Computed values

When the (101) orthorhombic Ca₂In surface (Pnma) is calculated with r2SCAN meta-GGA, the WF is 3.16 eV.
When the (001) cubic Ba₂InOsO₆ surface (Fm-3m) (on: cation) is calculated with r2SCAN meta-GGA (remark: with the H2O split), the ΔE_ads(H₂O) at a metal/metalloid cation site is -1.87 eV and the E_ads(CO) − E_ads(H₂O) on a metal or metalloid ion is 1.50 eV.
We ran vdW-DF3-opt2 on hexagonal Ba₄Cu (P6₃/mmc) and found that its formation enthalpy is -0.03 eV/atom.
We ran r2SCAN meta-GGA on the (1-11) triclinic Lu₁₁Y₁₂ZrO₂₆(O₂)₁₁ surface (P1) and found that its surface energy per unit area is 1.13 J/m2.
We ran r²SCAN+rVV10 on Ba2PtSn6 (P-3m1) and found that its mean atomic volume is 28.3 Å³ per atom.
We ran r²SCANh on Cu16Hg7CdGe8S32 (Cm) and found that its density is 5.41 g cm⁻³ and its decomposition energy (negative if stable) is 1 meV/atom.
We ran r2SCAN meta-GGA on the (111) tetragonal YAgSb₂ surface (P4/nmm) and found that its surface energy per unit area is 0.76 J/m2.
We ran HSE06 hybrid DFT on zircon-type thulium orthophosphate (remark: 4f levels left out) and found that its calculated smallest valence-to-conduction band separation at the same k-point is 8.13 eV and its calculated band gap with SOC is 8.13 eV.
When hexagonal Zr₂CdN (P6₃/mmc) is calculated with r2SCAN meta-GGA, the shear modulus μ is 77 GPa and the Young's modulus is 193 GPa.
We ran r²SCAN+rVV10 on gamma-magnesium hydride and found that its mean atomic volume is 9.8 Å³ per atom. When MgH2 (P42/mnm) is measured, the volume is 10.27 Å³/atom (diffraction).
We ran r2SCAN meta-GGA on tetragonal RbAg₄Cd₈ (I4/mmm) and found that its mean atomic volume is 22.0 Å³ per atom.
We ran the study of adsorption in HSE06+D4 (starting from r²SCAN's structures) on the (112) orthorhombic WCoSi surface (Pnma) and found that its HSE06-D4 Ead of O is -1.71 eV.
We ran r²SCAN+rVV10 on the (0001) hexagonal LiTaO₂ surface (P6₃/mmc) and found that its surface energy per unit area is 1.35 J/m2.
When monoclinic Zr₂RhCu (P2₁/m) is calculated with r2SCAN meta-GGA, the formation enthalpy is -0.53 eV/atom.
We ran r2SCAN meta-GGA on cubic La₂Rh₃Bi₂ (I2₁3) and found that its formation enthalpy is -0.78 eV/atom.
When trigonal SnGe₃O₈ (P3₂21) is calculated with r2SCAN meta-GGA, the mean atomic volume is 14.4 Å³ per atom.